First-principles data

r2SCAN run on TaNi in P4/nmm finished: density of states within about 0.2 eV of the Fermi level = 0.503 states/eV per atom, mean Fermi velocity = 4.559 10⁵ m/s, Drude plasma energy (mean over directions) = 4.843 eV, Drude plasma energy (in the basal plane) = 5.234 eV, Drude plasma energy (along c) = 3.946 eV, resistivity times mean free path, ρλ (mean over directions) = 10.63 10⁻¹⁶ Ω m²
optB88-vdW run on TaCo2Al in Fm-3m, -2.25% biaxial strain in the (001) plane finished: density of states within about 0.2 eV of the Fermi level = 0.724 states/eV per atom, mean Fermi velocity = 2.481 10⁵ m/s, spin polarisation near the Fermi level = 8.05 %, largest spin moment on one atom = 0.719 μB, energy relative to the unstrained cell = 10.19 meV/atom, mean in-plane stress, positive in tension = -3.807 GPa; vs measured: unstrained TaCo2Al (Fm-3m): ordered moment = 0.75 μB (for Co)